Simulation summary

Crystal; Space group; Case; measured; Method; Result
rutile-type ZrO2; -; -; ZrO2 (monoclinic, P21/c): highest zone-centre phonon 753 cm⁻¹ (powder, Raman spectroscopy); PBEsol, harmonic; "minimum PBEsol ω_opt at Γ (< 0 if imaginary) 112 cm-1; highest Γ-point phonon frequency without LO-TO splitting (PBEsol) 768 cm-1; lowest cell-doubling zone-boundary phonon frequency from PBEsol (imaginary frequencies given as negative) 61 cm-1; PBEsol minimum phonon frequency ω_min (negative if imaginary, otherwise set to 0) 0 cm-1; maximum lattice vibrational frequency at the PBEsol level 768 cm-1; average phonon frequency (PBEsol) 345 cm-1"
Mg2Tl; P-62m, No. 189; -; -; GGA-PBEsol; "clean-limit coherence length 1236 nm; λ⟨ω²⟩ 97 meV²; clean-limit London penetration depth 43 nm; logarithmically averaged phonon energy ħω_log 8.2 meV"
Th2GeAs; P4/mmm, No. 123; -; -; r²SCAN; net spin moment 0.0 μB/atom
Ti2AuBe2; P4/mbm, No. 127; -; -; r²SCAN; atomic volume 13 A^3/atom
InGaS3; Cmc21; -; -; r²SCAN+rVV10 with independent particles and HSE06's gap; "IPA optical dielectric constant 6.08; Vd 12.8; difference in optical absorption threshold between polarizations 0.24 eV; theoretical maximum solar cell efficiency for a film 500 nm thick 4.4 %; α(589 nm) 0.00 per μm"
BaIn2Ga2; I4/mmm; wavelength: 633, thickness: 10; -; r²SCAN; "minimum plasma energy over polarizations 2.81 eV; reflectance R at λ = 633 nm 58 %; Q_LSP (−ε′/ε″) at 633 nm 0.00; perceptual lightness L* 82; a* -1; b* color value (+ yellow, − blue) -5"
Nb3O7F; Cmmm, No. 65; -; -; r²SCAN; net spin moment 0.0 μB/atom
Na3TaO4; C2/m, No. 12; -; -; HSE; net spin moment 0.0 μB/atom
Cs3CrN3; C2/m, No. 12; -; -; r²SCAN; calculated Eg 1.0 eV
Ag2PtBr6; R-3, No. 148; -; -; r²SCAN+rVV10; "electron DOS mass 5.03 m₀; m*e along the lightest axis 1.29 m₀; effective electron mass mn* in the direction of largest mass 1.90 m₀; vertical energy gap from the conduction band edge to the next band up 0.44 eV; density of states effective mass of holes mdh 7.95 m₀; hole effective mass in the lightest direction 2.14 m₀"
Na3VOS3; Cmc21, No. 36; gap: HSE06, wavelength: 589, thickness: 500; -; r²SCAN+rVV10; calculated Kane energy at the minimum direct band gap 0.50 eV
Th2N2S; P-3m1; temperature: 300; -; r²SCAN; "largest principal value of the r2SCAN BTE lattice thermal conductivity tensor at 300 K 20.31 W/(m·K); lattice thermal conductivity along the least conductive direction at 300 K (BTE, r2SCAN) 10.53 W/(m·K); max/min LTC anisotropy at 300 K (DFT-r2SCAN + BTE) 1.93; isotopically pure average lattice thermal conductivity at 300 K (r2SCAN, BTE) 17.08 W/(m·K); ⟨Γ/ω⟩ (phonon BTE, r2SCAN, 300 K) 0.7 %; relative coherence contribution to the lattice thermal conductivity at 300 K (BTE, r2SCAN) 0.0 %"
BiAl(BO3)2; R-3, No. 148; -; -; HSE; "calculated Eg^dir 5.79 eV; mass per unit volume 5.77 g/cc"
CsRuPt3P2; Amm2, No. 38; -; -; r²SCAN; "charge-current spin polarization Pj (majority spin positive) 0.0 %; ħω_p (minimum over directions) 0.57 eV; largest plasma energy ħω_p along any direction 2.79 eV; product of bulk resistivity and electron mean free path 33.6 10⁻¹⁶ Ω m²; ρλ along the best axis 22.8 10⁻¹⁶ Ω m²; (ρλ)_max (worst axis) 255.4 10⁻¹⁶ Ω m²"
Ba2AlTaO6; Fm-3m, No. 225; temperature: 300, grain: 20; -; Boltzmann equation in PET-MAD, on a structure that the potential relaxed and DFT didn't; "proportion of lattice thermal conductivity due to interband phonon tunnelling at 300 K (Boltzmann transport, machine-learned interatomic potential) 5 %; proportion of heat-carrying phonon scattering due to 4-phonon interactions at 300 K (Peierls-Boltzmann equation, machine-learning force field) 4 %; phonon MFP at 50% of cumulative κL at 300 K from the Boltzmann transport equation with an MLIP 41.2 nm; direction-averaged κL for 20 nm grains at 300 K from the phonon BTE with an MLIP 3.98 W/(m·K)"
Y2AlSi3; Imm2, No. 44; -; -; r²SCAN; net spin moment 0.0 μB/atom